Simulation summary

Compound & Space group & Case & Method & Remark & Result & measured \\
\hline
AcMg$_{4}$Pd$_{2}$ & P4$_{2}$/mnm, no. 136 & - & r2SCAN & - & cell volume per atom 22.0 Å³/atom & - \\
CuAlTeS & Cc, no. 9 & - & HSE06 & - & computed E$_{g}$ (direct) 2.51 eV; computed E$_{gap}$ with SO coupling 2.45 eV & - \\
Mn$_{4}$Fe$_{3}$Al & Cm, no. 8 & - & r2SCAN & - & D$_{calc}$ 6.52 g cm⁻³; decomposition energy ΔE$_{d}$ (compound minus competing phases) 80 meV per atom; cohesive energy 3.83 eV atom⁻¹; N(E$_{F}$) 0.65 per eV per atom & - \\
Sr$_{2}$MnO$_{4}$ & I4/mmm, no. 139 & - & r2SCAN+U & - & E$_{f}$ -2.74 eV atom⁻¹ & - \\
SmAlGe2O7 & P21/c & (101) surface & r2SCAN & 4f levels left out & valence band maximum below the vacuum level 6.57 eV & - \\
MnPd$_{2}$Al$_{4}$ & R$\bar{3}$m, no. 166 & - & r2SCAN & - & D$_{calc}$ 5.80 g cm⁻³; decomposition energy ΔE$_{d}$ (compound minus competing phases) 24 meV per atom; cohesive energy 4.33 eV atom⁻¹; N(E$_{F}$) 0.32 per eV per atom & - \\
chalcopyrite CuGaS$_{2}$(111) surface & I$\bar{4}$2d, no. 122 & - & r2SCAN & may be polar & surface energy γ 0.74 J/m² & - \\
rock salt SnTe & - & start: HSE06 & GW (G0W0 from HSE06) & - & computed E$_{g}$ 0.22 eV & band gap 0.2 eV \\
La$_{16}$GeSi$_{23}$O$_{72}$ & Cm, no. 8 & - & r2SCAN & - & E$_{f}$ -3.31 eV atom⁻¹ & - \\
Sc$_{10}$Ge$_{3}$Sb$_{3}$ & Amm2, no. 38 & - & r2SCAN+rVV10 & - & surface energy weighted by Wulff facet area fractions 1.43 J/m²; dominant facet family's share of the equilibrium crystal shape (ECS) area 20 %; equilibrium crystal shape (ECS) flatness 1.161; elongation of the equilibrium crystal habit 1.06; ECS sphericity 0.96; formation energy of a 5 nm nanoparticle -0.712 eV atom⁻¹ & - \\
CsMo$_{6}$Te$_{7}$(3$\bar{1}$$\bar{2}$1) surface & R$\bar{3}$, no. 148 & - & RPBE & - & surface energy γ 0.10 J/m² & - \\
BiHgO$_{3}$ & R3, no. 146 & - & DD-RSH-CAM with spin-orbit coupling & - & computed E$_{g}$^dir − E$_{g}$ (DD-RSH-CAM) 0.52 eV & - \\
MnNi$_{3}$Ge$_{2}$ & P2$_{1}$/m, no. 11 & - & r2SCAN & - & bulk modulus B 143 GPa & - \\
CoAl3O6 & R3 & ion: Al, by: vacancy, directions: 3 & a search for hops corrected in HSE06 (with a learned potential, which alone relaxed some or all structures) & here with no correction for the supercell's size & HSE06 migration energy for three-dimensional vacancy-mediated Al diffusion 2.52 eV & - \\
Ba$_{16}$Hf$_{7}$WO$_{32}$ & P4/mmm, no. 123 & - & PBE0 & - & computed E$_{g}$ 2.30 eV & - \\
LiNbO3-type ZnSnO3 & R3c & interstitial Zn & a hydrogen-like model (on r2SCAN's band mass) & a hydrogen-like estimate & donor ionisation energy (E$_{C}$ − E$_{D}$) 0.01 eV; energy separation between the deepest defect level and the nearest band edge 0.05 eV & - \\
TiGeO$_{3}$(0001) surface & R$\bar{3}$, no. 148 & - & r2SCAN+U+rVV10 & - & surface energy γ 0.13 J/m² & - \\
Pb$_{2}$MnTeO$_{6}$ & C2/m, no. 12 & - & r2SCAN+U & - & cell volume per atom 13.3 Å³/atom & - \\
Ca$_{2}$RuGe$_{2}$ & C2/m, no. 12 & neutral ruthenium vacancy defect ($\mathrm{Vac_{Ru}}$), Ru-rich growth conditions & r2SCAN & - & energy of formation 0.97 eV & - \\
Pb$_{4}$GeTeS$_{4}$ & R3m, no. 160 & - & r2SCAN+rVV10 & - & E$_{f}$ -0.52 eV atom⁻¹ & - \\
ScMgCd$_{14}$ & P4/mmm, no. 123 & - & r2SCAN & - & E$_{f}$ -0.06 eV atom⁻¹ & - \\
Y$_{2}$S & P4/nmm, no. 129 & - & r2SCAN, for its lowest face & - & E$_{surf}$ 0.66 J/m²; workfunction ϕ 2.96 eV & - \\
LiAgGa$_{2}$Te$_{4}$ & I$\bar{4}$, no. 82 & - & r2SCAN+rVV10 & - & total magnetic moment per atom 0.00 Bohr magnetons per atom & - \\
Ta5Si3N & P63/mcm & (11-21) surface & r2SCAN & - & surface energy γ 2.30 J/m² & - \\
BeCN$_{2}$ & I$\bar{4}$m2, no. 119 & interstitial phosphorus atom ($\mathrm{P_{i}}$) & the study of a defect (r2SCAN, against HSE06's band edges) & - & energy of formation of the defect with the Fermi energy at the gap centre, in the growth limit that favours it 7.98 eV; formation energy of the interstitial with the Fermi level at midgap, referenced to the pure element 5.18 eV & - \\
Zr$_{3}$O$_{4}$Te$_{2}$ & I4/mmm, no. 139 & - & r2SCAN & - & total magnetic moment per atom 0.00 Bohr magnetons per atom & - \\
GdMo$_{5}$O$_{8}$(110) surface & P2$_{1}$/c, no. 14 & - & r2SCAN & - & surface energy γ 2.08 J/m² & - \\
BaNb4O11 & P6322 & neutral O vacancy & r2SCAN & - & ΔM$_{tot}$ per vacancy 0.00 Bohr magnetons & - \\
Mg$_{7}$Cd$_{8}$BeSe$_{8}$S$_{8}$ & Cm, no. 8 & - & HSEsol & - & E$_{f}$ -1.07 eV atom⁻¹ & - \\
ThMn$_{2}$Ge$_{2}$ & I4/mmm, no. 139 & - & r2SCAN & - & lowest antisite pair formation energy 2.85 eV & - \\
K24Ag7MgF48 & P-1 & - & r2SCAN & the magnetic order is undecided & total magnetic moment per atom 0.16 Bohr magnetons per atom & - \\
Tl$_{2}$Pt$_{2}$O$_{7}$ pyrochlore(331) surface & - & - & r2SCAN & may be polar & surface energy γ 1.62 J/m² & - \\